Calculated properties

We ran LDA on ordered K0.5Na0.5Au (space group No. 123) and found that its volume per atom is 22.7 Å3/atom.
We ran MACE-MPA-0 (machine-learned potential) on Ti2Cr2CN3 (space group No. 35) (2:2 superlattice) and found that its volume per atom is 8.8 Å3/atom.
Experimentally, LaAlO3 (Pm-3m) has a volume of 11.11 Å³/atom (diffraction). When cubic perovskite LaAlO3 is calculated with MACE-MPA-0 (machine-learned potential), the volume per atom is 11.1 Å3/atom.
We ran PBEsol on La3Sc (space group Imm2) and found that its volume per atom is 31.6 Å3/atom.
We ran PBEsol on ordered Ba0.5Sr0.5TiO3 (space group No. 123) (2:2 superlattice) and found that its volume per atom is 12.2 Å3/atom.
When Ba4BiSb (space group No. 123) (2:2 superlattice) is calculated with WC, the volume per atom is 41.6 Å3/atom.
We ran PBE on Al2NP (space group R3m) and found that its volume per atom is 15.3 Å3/atom.
When Au3CuSn2Sb2 (space group No. 10) (1:1 superlattice) is calculated with PBE+D3(BJ), the volume per atom is 22.0 Å3/atom.
We ran PBEsol on cristobalite-like GeSe2 (space group No. 122) and found that its volume per atom is 26.8 Å3/atom.
When Co3SiGe (space group P3m1) (2 + 2 superlattice) is calculated with PET-OMat-S (machine-learned potential), the volume per atom is 12.4 Å3/atom.
We ran PBE on PtAu (space group No. 129) (2:2 superlattice) and found that its volume per atom is 16.7 Å3/atom.
We ran LAK on ordered Si0.5Ge0.5 (space group No. 119) (3:3 superlattice) and found that its volume per atom is 22.1 Å3/atom.
We ran r2SCAN on ordered Cd0.25Hg0.25Zn0.5S0.5Se0.5 (space group No. 156) (3:3 superlattice) and found that its volume per atom is 24.2 Å3/atom.
We ran PBEsol on Ni2BC (space group No. 57) (2:2 superlattice) and found that its volume per atom is 7.9 Å3/atom.
When ordered Mo0.5W0.5SSe (space group No. 187) (1:1 superlattice) is calculated with GFN1-xTB (tight binding) (remark: doubtful: it relaxed to a cell whose proportions differ from the given one's by over 8%), the volume per atom is 18.2 Å3/atom.
We ran PBEsol on ordered Hf0.5Ti0.5Si (space group No. 65) and found that its volume per atom is 15.7 Å3/atom.